MoSnS4 in Cmmm by PBEsol → volume per atom 20.8 Å3/atom
cubic LaAlO3 in Pm-3m by PBE → volume per atom 11.1 Å3/atom [experimental value: volume = 11.11 Å³/atom (diffraction)]
Cd3In in Pm-3m by r2SCAN → volume per atom 22.7 Å3/atom
LaBiAl2O6 in No. 132 by r2SCAN → volume per atom 10.8 Å3/atom